DFT-PBEsol predicts that RbBrCl$_2$ [#166] has an average volume per atom of 29.4 Å3/atom.
DFT-PBEsol predicts that Sn [Cmcm] (+1.5% biaxial strain in the (001) plane) has an average volume per atom of 38.4 Å3/atom. Experiment gives unstrained Sn (I41/amd) a volume of 27.06 Å³/atom (298 K, diffraction).
HSEsol predicts that RuIn$_3$ [#136] has an average volume per atom of 21.7 Å3/atom.
DFT-PBEsol gives Y$_3$Au$_2$Al$_7$ [#166] an average volume per atom of 19.0 Å3/atom.
rev-vdW-DF2 gives VPdTe4 [Cm] an average volume per atom of 25.1 Å3/atom.
PET-OMAD-S+D3(BJ) (machine-learned potential) gives akimotoite (MgSiO$_3$) (-3% (11$\bar{2}$0) biaxial strain) an average volume per atom of 8.3 Å3/atom. In the lab, unstrained MgSiO3 (R-3) shows a volume of 8.75 Å³/atom (diffraction).
r2SCAN+rVV10 predicts that PdNi$_4$Cu$_4$In$_3$ [#156] (at a pressure of 3 GPa) has an average volume per atom of 13.1 Å3/atom.
DFT-PBEsol gives BeMg$_2$SeTe$_2$ [#44] (-1.2% (010) biaxial strain) an average volume per atom of 26.5 Å3/atom.